Simulation summary

| compound | space group | system | method | remark | result | experiment |
|---|---|---|---|---|---|---|
| zinc-blende aluminium phosphide | F-43m, no. 216 | - | rSCAN | - | calculated max. energy gap near EF 1.953 eV; calculated energy gap between occupied and unoccupied states 1.953 eV | band gap = 2.45 eV (300 K, indirect absorption edge) |
| Mg5ZnS6 | C2/m | neutral Mg-on-S antisite (next to 6 Mg), 24-atom cell | HSE06 hybrid DFT | doubtful | calculated max. energy gap near EF 1.475 eV; net spin magnetic moment per cell 0.018 μ_B | - |
| α-AlF3 | R-3c | neutral Al vacancy, 32-atom cell | DFT (PBE) | - | calculated max. energy gap near EF 7.187 eV; calculated energy gap between occupied and unoccupied states 0.158 eV | undoped AlF3 (R-3c): band gap = 11.0 eV (approximate value) |
| LaCuOSe | P4/nmm | - | PBEsol+D3 | - | calculated max. energy gap near EF 1.630 eV; calculated energy gap between occupied and unoccupied states 1.630 eV | band gap = 2.8 eV (powder, diffuse reflectance absorption edge) |
| Ga3Al2AsSb4 | Imm2 | - | HSE06 hybrid DFT | - | calculated max. energy gap near EF 1.081 eV; calculated energy gap between occupied and unoccupied states 1.081 eV | - |
| K2TaNbO6 | Pm | neutral K vacancy, 30-atom cell | DFT (PBEsol) | doubtful: the cells may differ in a second way, such as a distortion that only some of them made, so their differences needn't come from the stated change | calculated max. energy gap near EF 2.036 eV; calculated energy gap between occupied and unoccupied states 0.000 eV | undoped KTa0.5Nb0.5O3 (alloy): band gap = 3.6 eV |
| InScNP | R3m | neutral P vacancy, 28-atom cell | HSEsol | - | calculated max. energy gap near EF 0.943 eV; calculated energy gap between occupied and unoccupied states 0.082 eV; net spin magnetic moment per cell 0.994 μ_B; maximum atom-resolved spin moment 0.361 μ_B | - |
| orthorhombic MoW3S8 | Imm2, no. 44 | - | vdW-DF-cx | - | calculated max. energy gap near EF 0.819 eV; calculated energy gap between occupied and unoccupied states 0.819 eV | Mo0.25W0.75S2 (alloy, P63/mmc): optical gap = 1.9 eV (1 layer, reflectance contrast at room temperature) |
| trigonal AlInN2 | P3m1, no. 156 | - | PBE+D3(BJ) | - | calculated max. energy gap near EF 0.965 eV; calculated energy gap between occupied and unoccupied states 0.965 eV | Al0.5In0.5N (alloy, wurtzite, P63mc): optical gap = 2.56 eV (film, sputtered on sapphire, degenerate n-type 10^20-10^21 cm-3, Burstein-Moss shifted) |
| Zn2STe | P3m1 | - | PBE0@PBE | - | calculated max. energy gap near EF 1.983 eV; calculated energy gap between occupied and unoccupied states 1.983 eV | ZnS0.5Te0.5 (alloy): band gap = 2.36 eV |
| rhombohedral Sb2SeTe2 | R3m, no. 160 | - | HSE06@PBE | - | calculated max. energy gap near EF 0.228 eV; calculated energy gap between occupied and unoccupied states 0.228 eV | Sb2SeTe2 (alloy, R-3m): band gap = 0.38 eV (4.2 K, infrared transmission) |
| beta-Ge3N4 | P63/m | - | HSE06@PBE | - | calculated max. energy gap near EF 3.430 eV; calculated energy gap between occupied and unoccupied states 3.430 eV | - |
| SnGe2SiO8 | Cmm2 | neutral O vacancy (next to 2 Ge and 1 Si), 24-atom cell | HSE06 hybrid DFT | - | calculated max. energy gap near EF 2.485 eV; calculated energy gap between occupied and unoccupied states 2.485 eV | - |
| RuGeS | Pmn21 | - | r2SCAN meta-GGA | - | calculated max. energy gap near EF 0.816 eV; calculated energy gap between occupied and unoccupied states 0.816 eV | - |
| SnSiO4 | Cmmm | under +0.8% of biaxial strain in the (001) plane ({001} on the underlying tetragonal axes) | PBE0@PBE | - | calculated max. energy gap near EF 4.631 eV; calculated energy gap between occupied and unoccupied states 4.631 eV | - |
| monoclinic BiPO5 | Cc, no. 9 | - | HSE03 | - | calculated max. energy gap near EF 3.239 eV; calculated energy gap between occupied and unoccupied states 3.239 eV | - |